DFT results

rhombohedral Rb2MoO3(SeO3) (R3m); G0W0 from r²SCAN; smallest vertical quasi-particle gap at the G₀W₀ level with an r²SCAN reference: 5.27 eV; G₀W₀/r²SCAN gap difference Eg(direct) − Eg(fundamental): 0.37 eV
In2Se3 (C2/m), start: r²SCAN; G0W0 from r²SCAN; smallest vertical quasi-particle gap at the G₀W₀ level with an r²SCAN reference: 1.64 eV; G₀W₀/r²SCAN gap difference Eg(direct) − Eg(fundamental): 0.12 eV; vs experiment: In2Se3 (phase not stated): smallest direct gap = 1.42 eV (direct)
wolframite-type scandium orthotantalate; G0W0 from r²SCAN; smallest vertical quasi-particle gap at the G₀W₀ level with an r²SCAN reference: 6.35 eV; G₀W₀/r²SCAN gap difference Eg(direct) − Eg(fundamental): 0.00 eV
tetragonal GeSF2 (I-4m2), start: r²SCAN; G0W0 from r²SCAN; smallest vertical quasi-particle gap at the G₀W₀ level with an r²SCAN reference: 3.02 eV; G₀W₀/r²SCAN gap difference Eg(direct) − Eg(fundamental): 0.23 eV
Sb3AsO6 (P-1), start: r²SCAN; G0W0 from r²SCAN; smallest vertical quasi-particle gap at the G₀W₀ level with an r²SCAN reference: 4.03 eV; G₀W₀/r²SCAN gap difference Eg(direct) − Eg(fundamental): 0.00 eV
tetragonal KNa4H4F (I4/m), start: r²SCAN; G0W0 from r²SCAN; smallest vertical quasi-particle gap at the G₀W₀ level with an r²SCAN reference: 7.33 eV; G₀W₀/r²SCAN gap difference Eg(direct) − Eg(fundamental): 0.37 eV
cubic Ac2Ge3O9 (I23); G0W0 from r²SCAN; smallest vertical quasi-particle gap at the G₀W₀ level with an r²SCAN reference: 3.82 eV; G₀W₀/r²SCAN gap difference Eg(direct) − Eg(fundamental): 0.03 eV
tetragonal Ba2HfSe4 (I4/mmm), start: r²SCAN; G0W0 from r²SCAN; smallest vertical quasi-particle gap at the G₀W₀ level with an r²SCAN reference: 1.81 eV; G₀W₀/r²SCAN gap difference Eg(direct) − Eg(fundamental): 0.18 eV
tetragonal KAg2PS4 (I-42m); G0W0 from r²SCAN; smallest vertical quasi-particle gap at the G₀W₀ level with an r²SCAN reference: 3.22 eV; G₀W₀/r²SCAN gap difference Eg(direct) − Eg(fundamental): 0.72 eV
orthorhombic K2AuSb (Cmcm), start: r²SCAN; G0W0 from r²SCAN; smallest vertical quasi-particle gap at the G₀W₀ level with an r²SCAN reference: 2.00 eV; G₀W₀/r²SCAN gap difference Eg(direct) − Eg(fundamental): 0.12 eV
rhombohedral AlRhO3 (R3m); G0W0 from r²SCAN; smallest vertical quasi-particle gap at the G₀W₀ level with an r²SCAN reference: 3.60 eV; G₀W₀/r²SCAN gap difference Eg(direct) − Eg(fundamental): 0.05 eV
cubic cesium trichlorostannate, start: r²SCAN; G0W0 from r²SCAN; smallest vertical quasi-particle gap at the G₀W₀ level with an r²SCAN reference: 1.87 eV; G₀W₀/r²SCAN gap difference Eg(direct) − Eg(fundamental): 0.00 eV; vs experiment: optical gap = 2.83 eV (at room temperature, by diffuse reflectance, on a powder)
3R-zirconium(II) chloride (R3m), start: r²SCAN; G0W0 from r²SCAN; smallest vertical quasi-particle gap at the G₀W₀ level with an r²SCAN reference: 2.03 eV; G₀W₀/r²SCAN gap difference Eg(direct) − Eg(fundamental): 0.58 eV
CsCuTiSe3 (Cmc21), start: r²SCAN; G0W0 from r²SCAN; smallest vertical quasi-particle gap at the G₀W₀ level with an r²SCAN reference: 1.03 eV; G₀W₀/r²SCAN gap difference Eg(direct) − Eg(fundamental): 0.05 eV
tetragonal CsNa2AsS4 (I-42m); G0W0 from r²SCAN; smallest vertical quasi-particle gap at the G₀W₀ level with an r²SCAN reference: 4.35 eV; G₀W₀/r²SCAN gap difference Eg(direct) − Eg(fundamental): 0.00 eV
rhombohedral CdInCl3 (R3m); G0W0 from r²SCAN; smallest vertical quasi-particle gap at the G₀W₀ level with an r²SCAN reference: 4.73 eV; G₀W₀/r²SCAN gap difference Eg(direct) − Eg(fundamental): 0.98 eV
monoclinic KLa3O2N2 (Cm); G0W0 from r²SCAN; smallest vertical quasi-particle gap at the G₀W₀ level with an r²SCAN reference: 2.17 eV; G₀W₀/r²SCAN gap difference Eg(direct) − Eg(fundamental): 0.00 eV
rhombohedral YAlBr6 (R3), start: r²SCAN; G0W0 from r²SCAN; smallest vertical quasi-particle gap at the G₀W₀ level with an r²SCAN reference: 6.10 eV; G₀W₀/r²SCAN gap difference Eg(direct) − Eg(fundamental): 0.02 eV
BN (P-6m2); G0W0 from r²SCAN; smallest vertical quasi-particle gap at the G₀W₀ level with an r²SCAN reference: 6.82 eV; G₀W₀/r²SCAN gap difference Eg(direct) − Eg(fundamental): 0.26 eV; vs experiment: BN (hexagonal (layered), P63/mmc): smallest direct gap = 6.42 eV (film, 300 K, photocurrent excitation spectroscopy)
orthorhombic NaCaAs (Pnma); G0W0 from r²SCAN; smallest vertical quasi-particle gap at the G₀W₀ level with an r²SCAN reference: 2.19 eV; G₀W₀/r²SCAN gap difference Eg(direct) − Eg(fundamental): 0.00 eV
LiSi2As3 (Cc); G0W0 from r²SCAN; smallest vertical quasi-particle gap at the G₀W₀ level with an r²SCAN reference: 1.65 eV; G₀W₀/r²SCAN gap difference Eg(direct) − Eg(fundamental): 0.20 eV
rhombohedral tungsten disulphide (R-3m), start: r²SCAN; G0W0 from r²SCAN; smallest vertical quasi-particle gap at the G₀W₀ level with an r²SCAN reference: 2.43 eV; G₀W₀/r²SCAN gap difference Eg(direct) − Eg(fundamental): 0.66 eV; vs experiment: WS2 (phase not stated): smallest direct gap = 1.93 eV (single crystal, 5 K, exciton transition at K point, optical absorption)
rhombohedral Ag3HS2 (R-3m); G0W0 from r²SCAN; smallest vertical quasi-particle gap at the G₀W₀ level with an r²SCAN reference: 2.88 eV; G₀W₀/r²SCAN gap difference Eg(direct) − Eg(fundamental): 0.21 eV
trigonal CaZn2As2 (P-3m1); G0W0 from r²SCAN; smallest vertical quasi-particle gap at the G₀W₀ level with an r²SCAN reference: 1.45 eV; G₀W₀/r²SCAN gap difference Eg(direct) − Eg(fundamental): 0.00 eV
cubic CsSnBr3 (Pm-3m), start: r²SCAN; G0W0 from r²SCAN; smallest vertical quasi-particle gap at the G₀W₀ level with an r²SCAN reference: 1.16 eV; G₀W₀/r²SCAN gap difference Eg(direct) − Eg(fundamental): 0.00 eV
orthorhombic Sr3SiI2 (Immm); G0W0 from r²SCAN; smallest vertical quasi-particle gap at the G₀W₀ level with an r²SCAN reference: 0.88 eV; G₀W₀/r²SCAN gap difference Eg(direct) − Eg(fundamental): 0.11 eV
LiZnN (F-43m), start: r²SCAN; G0W0 from r²SCAN; smallest vertical quasi-particle gap at the G₀W₀ level with an r²SCAN reference: 1.92 eV; G₀W₀/r²SCAN gap difference Eg(direct) − Eg(fundamental): 0.00 eV; vs experiment: band gap = 1.98 eV (photoacoustic spectroscopy)
antiperovskite rubidium auride oxide, start: r²SCAN; G0W0 from r²SCAN; smallest vertical quasi-particle gap at the G₀W₀ level with an r²SCAN reference: 0.94 eV
Hg3OI (P-1), start: r²SCAN; G0W0 from r²SCAN; smallest vertical quasi-particle gap at the G₀W₀ level with an r²SCAN reference: 2.05 eV; G₀W₀/r²SCAN gap difference Eg(direct) − Eg(fundamental): 0.00 eV
orthorhombic Cs2SiAs2 (Ibam); G0W0 from r²SCAN; smallest vertical quasi-particle gap at the G₀W₀ level with an r²SCAN reference: 2.69 eV; G₀W₀/r²SCAN gap difference Eg(direct) − Eg(fundamental): 0.43 eV
monoclinic KNaAs2H4 (C2), start: r²SCAN; G0W0 from r²SCAN; smallest vertical quasi-particle gap at the G₀W₀ level with an r²SCAN reference: 4.09 eV; G₀W₀/r²SCAN gap difference Eg(direct) − Eg(fundamental): 0.00 eV
CaAlTaO5 (C2/c); G0W0 from r²SCAN; smallest vertical quasi-particle gap at the G₀W₀ level with an r²SCAN reference: 6.48 eV; G₀W₀/r²SCAN gap difference Eg(direct) − Eg(fundamental): 0.10 eV